Simulation summary

Calculations on β-quartz SiO2 (uniaxial strain ∥ [11-20]: +1%) with PBE0@PBE yield a calculated minimum direct band gap of 8.340 eV. In the lab, unstrained SiO2 (P42/mnm) shows an optical gap of 8.75 eV (single crystal, 290 K, optical absorption threshold).
With vdW-DF, we obtain for InGa3Te2Se2 [#156] a direction-averaged hole mass m_h (harmonic mean) of 0.140 m_e.
With r2SCAN meta-GGA, we obtain for a 2D sheet of WMoO6 a calculated minimum direct band gap of 2.563 eV.
Calculations on Cu4PtNi2Al [#166] (external pressure of 6 GPa) with DFT (PBEsol) yield a volume change of -2.936 %.
With DFT (PBE), we obtain for CuH2 [#136] an electronic DOS in a window of about ±0.2 eV centered on the Fermi energy of 0.116 states/eV per atom.
Calculations on Zr2Fe3Ge [#194] with LAK yield an electronic DOS in a window of about ±0.4 eV centered on the Fermi energy of 0.479 states/eV per atom, a spin polarization near the Fermi level of -6.38 % and a largest atomic spin magnetic moment of 2.496 μ_B.
Calculations on TiTaSi2 [P-6m2] with r2SCAN meta-GGA yield a formation energy from the elements of -0.36 eV/atom.
With revTPSS, we obtain for WNb3S7Se [P3m1] (+0.5% biaxial strain in the (0001) plane) (remark: doubtful) an electronic DOS in a window of about ±0.4 eV centered on the Fermi energy of 0.526 states/eV per atom.
Calculations on Cu12AlZnBi2 [#187] with DFT (PBEsol) yield an electronic DOS in a window of about ±0.4 eV centered on the Fermi energy of 0.316 states/eV per atom.
Calculations on Ti3SiO8 [#65] (with the lattice vectors of Sn3SiO8) with DFT (PBEsol) yield a calculated minimum direct band gap of 1.338 eV.
With PW91, we obtain for SnSi6C3 [#8] (remark: doubtful: it includes the strain energy of another functional's geometry) a formation energy from the elements of 0.47 eV/atom.
Calculations on ScGe2SbTe5 [#156] ((0001)-plane biaxial strain: +0.5%) with GLLB-SC yield a calculated minimum direct band gap of 0.704 eV.
With MACE-MPA-0 (machine-learned potential), we obtain for B2NP [#156] (remark: without LO-TO splitting) a highest Γ-point phonon frequency of 731 cm⁻¹.
With rigid-ion Morse (force field), we obtain for NiAs-type BaO [#194] ((0001)-plane biaxial strain: -1%) a total energy per atom referenced to zero strain of 1.363 meV atom⁻¹ and a mean in-plane normal stress in the tension-positive convention of -1.060 GPa.
With GFN1-xTB (tight binding), we obtain for TiMoS4 [#6] an electronic DOS in a window of about ±0.2 eV centered on the Fermi energy of 0.601 states/eV per atom, a Voigt–Reuss–Hill shear modulus of 18.49 GPa, a polycrystalline Young's modulus (Hill) of 49.40 GPa and a ν_H of 0.336.
Calculations on tetragonal La2CoO4 [#139] with CHGNet 0.3.0 (machine-learned potential) yield a stiffness matrix element C44 of 22.59 GPa, a ν_H of 0.352, a longitudinal wave speed c_L in a polycrystal of 4.873 km/s, a polycrystalline shear wave velocity of 2.328 km/s and a Debye temperature Θ_D from the average sound velocity of 318.8 K.
With DFT (PBEsol), we obtain for Mn4Fe4CO [#47] an a-axis length of 3.755 angstrom, a cell parameter along the b axis of 3.795 angstrom, a c of 7.534 angstrom, a calculated density of 7.286 g cm⁻³ and a mean nearest-neighbour distance of 2.029 angstrom.
With DFT-LDA, we obtain for Ge2SbGaTe5 [P3m1] (P3m1 order with 10% unlike pairs) (remark: doubtful: it includes the strain energy of another functional's geometry) a formation energy from the elements of -0.05 eV/atom.
Calculations on B6N5As [#155] (external pressure of 3 GPa) with DFT-LDA yield a direction-averaged hole mass m_h (harmonic mean) of 0.469 m_e.
Calculations on Hf3NbS8 [P2/m] with r²SCAN+D3(BJ) yield a mean atomic volume of 21.4 Å³ per atom.
Calculations on Sn2NCl [#166] with optB88-vdW yield a mean atomic volume of 20.9 Å³ per atom.
Calculations on Cd3HgSe2Te2 [#25] with DFT (PBE) yield a formation energy from the elements of -0.43 eV/atom.
Calculations on KLaAu4O8 [#82] (with the lattice vectors of RbLaAu4O8) with DFT (PBEsol) yield a mean nearest-neighbour distance of 2.094 angstrom and a mean distance d_avg of the 8 nearest atoms from the K site of 2.757 angstrom.
With PBE+D3(BJ), we obtain for RbPb2I5 [#140] a K_0 of 17 GPa.
With rVV10, we obtain for MoSeTe [#187] ((0001)-plane biaxial strain: -4.5%) a calculated minimum direct band gap of 0.719 eV.
With PBE0@PBE, we obtain for WMoS4 [P-6m2] (+1% biaxial strain in the (0001) plane) a calculated minimum direct band gap of 2.795 eV. Experimentally, unstrained Mo0.5W0.5S2 (alloy, P63/mmc) has a smallest direct gap of 1.86 eV (300 K, A exciton transition energy, exciton binding not added).
With DFT (PBE), we obtain for Cd2Ru2O7 [Fd-3m] an electronic DOS in a window of about ±0.4 eV centered on the Fermi energy of 0.653 states/eV per atom.
With PET-OMat-S (machine-learned potential), we obtain for LaYAl2O6 [I-42m] a mean atomic volume of 10.7 Å³ per atom.
With DFT (PBE), we obtain for InGaO3 [#161] ((11-20)-plane biaxial strain: +3%) a mean atomic volume of 11.9 Å³ per atom. When unstrained InGaO3 (P63/mmc) is measured, the volume is 11.42 Å³/atom (diffraction).
Calculations on hexagonal FeGe (spins antiparallel between neighbouring (0001) planes) with DFT (PBE) yield a mean atomic volume of 14.4 Å³ per atom. In the lab, FeGe (P213) shows a volume of 12.89 Å³/atom (diffraction).
With LAK, we obtain for AlBNP [#156] (with the lattice vectors of AlBNAs) a calculated minimum direct band gap of 1.706 eV.
Calculations on PtSSe [#187] (with the lattice vectors of MoSSe) with HSE03 yield a calculated band gap E_g of 0.00 eV.